r²SCAN+rVV10 run on trigonal GeHgTe (P3m1) finished: electronic DOS in a window of about ±0.2 eV centered on the Fermi energy = 0.219 states/eV per atom, mean carrier speed at the Fermi energy = 6.430 10⁵ m/s, arithmetic mean of the Voigt and Reuss shear moduli = 13.73 GPa, aggregate Young's modulus Y (VRH) = 34.27 GPa, C11 = 49.18 GPa, C12 = 2.31 GPa
HSE06+D3 run on CIN (Pmmn) finished: lattice parameter a = 4.516 Å, unit-cell parameter b = 6.548 Å, lattice parameter c = 5.876 Å, calculated density = 2.922 g/cm^3, avg. NN distance r_NN = 1.438 Å
LDA run on rhombohedral Cr3Cu2S8Ta (R-3m) (remark: not the ground state) finished: electronic DOS in a window of about ±0.4 eV centered on the Fermi energy = 0.360 states/eV per atom, near-E_F spin polarization = 36.51 %, maximum spin magnetic moment on a single atom = 2.752 Bohr magnetons
r²SCAN run on rhombohedral AgCa2Cl6Li (R3), +1% biaxial strain in the (0001) plane (remark: doubtful) finished: directional harmonic mean hole mass ⟨1/m_h*⟩⁻¹ = 3.928 m_e
LDA run on orthorhombic BClH5N (Cmc2_1) finished: mean atomic volume = 8.6 A^3/atom [expt.: volume = 10.29 Å³/atom (150 K, diffraction)]
vdW-DF run on rhombohedral S2Ta (R-3m) finished: electronic DOS in a window of about ±0.2 eV centered on the Fermi energy = 0.546 states/eV per atom
HSEsol+SOC run on orthorhombic N4Sn3 (Pnma) finished: calculated energy gap = 1.64 eV [expt.: N4Sn3 (γ, spinel, Fd-3m): band gap = 1.6 eV (direct, approximate)]
LDA run on trigonal Ag3Co6Ru (P3m1), +3.6% uniaxial strain along [1-100] finished: calculated energy gap = 0.00 eV
rVV10 run on triclinic C18H4I4N4S4 (P-1), at 2 GPa finished: directional harmonic mean hole mass ⟨1/m_h*⟩⁻¹ = 2.651 m_e
vdW-DF-C09 run on SnGeSTe (Pm) finished: effective mass of electrons = 0.28 m_e
GGA-PBEsol run on tetragonal NiTi2Zn5 (I4/mmm), -1% biaxial strain in the (110) plane finished: mean atomic volume = 13.5 A^3/atom
r²SCAN+rVV10 run on monoclinic S3SeVZr (Pm) finished: formation enthalpy = -1.35 eV/atom
r²SCAN run on BaCaAl4O8 (Pm) finished: strong-absorption onset (α = 10 μm⁻¹) = 5.759 eV, reflectivity at 589 nm = 8.391 %, refractive index n (λ = 589 nm) = 1.816, extinction coefficient κ (λ = 589 nm) = 0.000, refractive index n (λ = 193 nm) = 2.114, extinction coefficient κ (λ = 193 nm) = 0.283
GGA-PBEsol run on orthorhombic Co4Ir2MoTi (Amm2) (remark: without LO-TO splitting) finished: maximum zone-center phonon frequency (no LO-TO splitting) = 303 cm-1
SevenNet-0 (machine-learned potential) run on rhombohedral O3PbZr (R-3), +1.5% uniaxial strain along [0001], other dimensions held finished: energy relative to the unstrained structure = 0.169 meV/atom, applied uniaxial stress (σ > 0 for tension) = 0.165 GPa
r²SCAN run on Pb2Sn2STe3 (P4mm) (remark: doubtful) finished: extinction coefficient κ (λ = 589 nm) = 3.554